crystal & space group & case & functional & remark & result & experiment \\
\hline
rhombohedral ordered In0.5Ga0.5Se & R3m & - & DD-RSH-CAM with spin-orbit coupling & - & calculated DD-RSH-CAM minimum direct gap minus fundamental gap 0.00 eV & - \\
cubic Ta3Pt & Pm-3n & - & DFT-PBE & - & shear modulus 97.4 GPa; Young's modulus (Y) 255 GPa & - \\
tetragonal LaTi2Si2 & I4/mmm & - & DFT-PBE & - & magnetization M 0.17 Bohr magnetons per atom & - \\
monoclinic KEuPdO3 & C2/m & - & DFT-r2SCAN & the magnetic order is undecided & largest atomic magnetic moment 6.05 Bohr magnetons; volume magnetization μ0M 0.77 T; E(lowest non-FM order) − E(FM) 0.0 meV per magnetic atom & - \\
ilmenite CdTiO3 & R-3 & - & DFT-HSE06 & - & calculated min. direct gap 4.76 eV; ρ_calc 5.87 g/cc; energy relative to competing phases -20 meV/atom & density = 5.8 g/cm³ (ilmenite); CdTiO3 (R-3): band gap = 4.03 eV (film, 174.85 nm, UV-Vis transmission) \\
BaSiO3 & R-3m & - & DD-r²SCANH with spin-orbit coupling & - & DD-r²SCANH direct–fundamental gap difference Eg,dir − Eg 0.27 eV & - \\
orthorhombic LuPtGa & Pnma & - & DFT-r2SCAN & - & magnetization M 0.00 Bohr magnetons per atom & - \\
orthorhombic Re2FeB2 & Immm & - & DFT-r2SCAN & - & ρ_calc 14.97 g/cc; cohesive energy per atom 6.62 eV per atom; DOS(EF) 0.46 per eV per atom & - \\
tetragonal Cu3SnS4 & - & - & DFT-PBE & - & average volume per atom 19.8 Å3/atom & - \\
V4Zn2O & P4/mmm & - & DFT-r2SCAN & - & E_form -0.61 eV per atom & - \\
tetragonal Na3NiH5 & I4mm & - & DFT-r2SCAN & - & magnetization M 0.00 Bohr magnetons per atom & - \\
KMnCrTe2 & P42/mmc & transition: Néel & PBE+U linear response, Monte Carlo & - & linear-response Néel temperature TN 391 K & - \\
rhombohedral CdTeF6 & R-3 & - & DFT-r2SCAN & - & ρ_calc 4.50 g/cc; energy relative to competing phases 107 meV/atom; cohesive energy per atom 3.30 eV per atom & - \\
orthorhombic Na4LiAu3O4 & Fmm2 & - & DD-r²SCANH with spin-orbit coupling & - & calculated energy band gap 3.65 eV & - \\
tetragonal Li2WS4 & I-4 & - & DFT-r2SCAN & - & average volume per atom 23.4 Å3/atom & - \\
monoclinic Ho3W2B10 & C2/m & - & DFT-PBE & - & K0 227 GPa & - \\